First-principles data

[rVV10] Pt4SSe6Te in P3m1: computed energy gap = 0.00 eV
[PBEsol] simple cubic bismuth: mean atomic volume = 33.5 A^3/atom; vs expt.: Bi (R-3m): volume = 34.99 Å³/atom (4 K, diffraction)
[PBEsol] Pt10CdIn in Cmmm, +1.6% biaxial strain in the (001) plane: mean atomic volume = 15.7 A^3/atom
[rVV10] CSe2 in Pa-3: computed energy gap = 2.14 eV
[r2SCAN] CdHg3STe3 in Pmm2: E_form = -0.29 eV atom⁻¹
[HISS] Ni3Sb2 in Ibam, (001) biaxial strain, ε∥ = +2%, ε⊥ = 0: computed energy gap = 0.00 eV
[PBEsol] YScTe in P4/nmm: elastic tensor component C33 = 126.7 GPa, elastic tensor component C44 = 42.21 GPa, VRH Poisson's ratio = 0.288, longitudinal wave velocity of the polycrystalline aggregate = 4.560 km s⁻¹, transverse sound velocity vt of the polycrystalline aggregate = 2.487 km s⁻¹, Debye temperature from elastic wave velocities = 285.7 K
[HSE06] Pb3Cd3SSe5 in P3m1: computed Eg (direct) = 1.950 eV
[MACE-MPA-0 (machine-learned potential)] Nb6PdGa in P-3: E_form = -0.20 eV atom⁻¹
[LDA] MgBe3S3Se in Pmm2: E_form = -1.14 eV atom⁻¹
[PET-OMAD-S (machine-learned potential)] Al5Ga3N6Sb2 in Cm: softest optical mode frequency at q = 0 (negative if unstable) = 78.05 cm⁻¹
[LDA] AuAlGeSe4 in I-4 (remark: without LO-TO splitting): ω_max(Γ) = 359 cm⁻¹
[PET-MAD-S 1.6 (machine-learned potential)] Ag2MgGeSe2Te2 in P1: mean atomic volume = 29.1 A^3/atom
[SevenNet-l3i5 (machine-learned potential)] Au4Ag3 in Immm: softest optical mode frequency at q = 0 (negative if unstable) = 30.18 cm⁻¹
[SevenNet-0+D3(BJ) (machine-learned potential)] C8H8N18O8 in P-1, -1% biaxial strain in the (001) plane (remark: doubtful: it relaxed to a cell whose proportions differ from the given one's by over 8%): mean atomic volume = 11.0 A^3/atom; vs expt.: unstrained C8H8N18O8 (P-1): volume = 10.31 Å³/atom (85 K, diffraction)
[PBEsol] CoNi2Al3 in P4/mmm: elastic tensor component C33 = 227.6 GPa, elastic tensor component C44 = 136.2 GPa, VRH Poisson's ratio = 0.288, longitudinal wave velocity of the polycrystalline aggregate = 6.952 km s⁻¹, transverse sound velocity vt of the polycrystalline aggregate = 3.793 km s⁻¹, Debye temperature from elastic wave velocities = 556.7 K